Computed values

Q: What does WC give for IrLaSb [P6₃/mmc, #194] (on the lattice of LaNiSb)?
A: The density of states N(E) averaged over approximately EF ± 0.2 eV is 0.961 states/eV per atom.

Q: What does DFT (LDA) give for Pd₂PtTa [P4/mmm, #123]?
A: The density of states N(E) averaged over approximately EF ± 0.2 eV is 1.412 states/eV per atom, the Fermi velocity averaged over the Fermi surface is 2.324 10⁵ m/s, the Voigt–Reuss–Hill shear modulus is 81.60 GPa, the Young's modulus E in the Hill approximation is 223.2 GPa, the elastic stiffness coefficient c11 is 384.0 GPa and the elastic stiffness coefficient c12 is 247.6 GPa.

Task: estimate the r2SCAN+SOC result for inverse Heusler CoFe₂Ge.
Answer: density of states N(E) averaged over approximately EF ± 0.2 eV 0.662 states/eV per atom, maximum atom-resolved spin moment 2.814 Bohr magnetons and highest atom-resolved orbital moment mL in absolute value 0.046 Bohr magnetons

Q: What does DFT (r2SCAN) give for MoPt2-type Pt₂W (+1% biaxial strain in the (001) plane)?
A: The density of states N(E) averaged over approximately EF ± 0.2 eV is 0.541 states/eV per atom, the Fermi velocity averaged over the Fermi surface is 5.744 10⁵ m/s, the energy difference ΔE with respect to the unstrained lattice is 5.704 meV/atom and the direction-averaged in-plane stress σip (positive for tension) is 5.899 GPa.

Q: What does DFT-PBEsol give for Al₃PtRh₂ [P4/mmm, #123] (on the lattice of Rh2CuAl3)?
A: The density of states N(E) averaged over approximately EF ± 0.2 eV is 0.451 states/eV per atom, the unscreened plasma energy averaged over polarisation directions is 5.460 eV, the ab-plane unscreened plasma frequency is 5.277 eV, the Drude plasma energy ħω_p along the c axis is 5.809 eV, the (ρλ)_avg over directions is 10.41 10⁻¹⁶ Ω m² and the ρλ figure of merit for basal-plane transport is 11.52 10⁻¹⁶ Ω m².

Task: estimate the DFT-PBEsol result for AlFe [Imma, #74] (+2% biaxial strain in the (001) plane).
Answer: density of states N(E) averaged over approximately EF ± 0.2 eV 0.771 states/eV per atom, Fermi velocity averaged over the Fermi surface 3.060 10⁵ m/s, DOS spin polarization near EF -39.15 %, maximum atom-resolved spin moment 1.903 Bohr magnetons, energy difference ΔE with respect to the unstrained lattice 8.547 meV/atom and direction-averaged in-plane stress σip (positive for tension) 5.445 GPa
In the lab, unstrained AlFe (Pm-3m) shows an ordered moment of 0 μB (for Fe).

Q: What does rMS-RPBEl give for Al₃LaNi [I4̄m2, #119]?
A: The density of states N(E) averaged over approximately EF ± 0.2 eV is 0.576 states/eV per atom.

Task: estimate the WC result for SSc₂Se [P6₃/mmc, #194].
Answer: density of states N(E) averaged over approximately EF ± 0.2 eV 0.359 states/eV per atom

Task: estimate the DFT-PBEsol result for Ir₃Ni [R3̄m, #166].
Answer: density of states N(E) averaged over approximately EF ± 0.2 eV 1.256 states/eV per atom, Fermi velocity averaged over the Fermi surface 4.081 10⁵ m/s, DOS spin polarization near EF -4.35 % and maximum atom-resolved spin moment 0.100 Bohr magnetons

Task: estimate the rSCAN result for PZr [R3m, #160].
Answer: density of states N(E) averaged over approximately EF ± 0.2 eV 0.225 states/eV per atom and Fermi velocity averaged over the Fermi surface 3.567 10⁵ m/s

Q: What does DFT-PBEsol give for Ta2VPt [P4/mmm]?
A: The density of states N(E) averaged over approximately EF ± 0.2 eV is 0.916 states/eV per atom, the Fermi velocity averaged over the Fermi surface is 3.604 10⁵ m/s, the unscreened plasma energy averaged over polarisation directions is 5.081 eV, the ab-plane unscreened plasma frequency is 5.177 eV, the Drude plasma energy ħω_p along the c axis is 4.884 eV and the (ρλ)_avg over directions is 8.239 10⁻¹⁶ Ω m².

Task: estimate the hybrid DFT (HSE06) result for SnGePAs [R3m] (on the lattice of ZnGePAs).
Answer: density of states N(E) averaged over approximately EF ± 0.2 eV 0.538 states/eV per atom and Fermi velocity averaged over the Fermi surface 7.593 10⁵ m/s